Computed values

As measured, CdO (Fm-3m) has a volume of 12.95 Å³/atom (diffraction).
Q: What does DFT-LDA give for CdO (space group F4̄3m)?
A: The V/N is 15.8 A^3/atom.

Task: estimate the DFT (PBE) result for ordered Ta₀.₂₅Nb₀.₇₅C (space group Pmm2).
Answer: V/N 13.2 A^3/atom

As measured, unstrained Ba3PbO (Pm-3m) has a volume of 32.54 Å³/atom (diffraction).
Q: What does r²SCAN+D3(BJ) give for inverse perovskite Ba₃PbO ((001) biaxial strain, ε = -0.8%)?
A: The V/N is 32.2 A^3/atom.

Experimentally, BP (F-43m) has a volume of 11.68 Å³/atom (diffraction).
Q: What does WC give for zinc-blende BP (space group F-43m)?
A: The V/N is 11.6 A^3/atom.

Measurements on unstrained SrTl (Pm-3m) find a volume of 32.92 Å³/atom (diffraction).
Task: estimate the DFT (PBEsol) result for SrTl (space group Pm3̄m) ((001) biaxial strain, ε = -1.2%).
Answer: V/N 32.1 A^3/atom

Task: estimate the MACE-MPA-0 (machine-learned potential) result for Zn₂HfSnO₆ (space group R3) ((0001) biaxial strain, ε = +1%).
Answer: V/N 12.1 A^3/atom

Experimentally, ZnSb (Pbca) has a volume of 24.41 Å³/atom (diffraction).
Task: estimate the DFT-LDA result for orthorhombic ZnSb (space group Pbca).
Answer: V/N 23.3 A^3/atom

Experimentally, CoS (P63/mmc) at ambient pressure has a volume of 12.66 Å³/atom (diffraction).
Q: What does DFT (PBEsol) give for CoS (space group P6₃/mmc) (at a pressure of 7.5 GPa)?
A: The V/N is 11.5 A^3/atom.

Q: What does PET-OMat-S (machine-learned potential) give for Ru3Ir2Co (space group P-3m1) (-1.5% uniaxial strain along [0001])?
A: The V/N is 13.5 A^3/atom.

Q: What does PET-OMat-S (machine-learned potential) give for ordered CdS₀.₅Te₀.₃₇₅Se₀.₁₂₅ (space group P3m1)?
A: The V/N is 30.3 A^3/atom.

Experimentally, AgAl (R-3m) has a volume of 17.18 Å³/atom (diffraction).
Q: What does DFT (PBEsol) give for AgAl (space group P6₃/mmc)?
A: The V/N is 16.2 A^3/atom.

Measurements on TaN (P63/mmc) find a volume of 9.89 Å³/atom (diffraction).
Task: estimate the PET-OMat-S (machine-learned potential) result for TaN (space group P63/mmc).
Answer: V/N 10.9 A^3/atom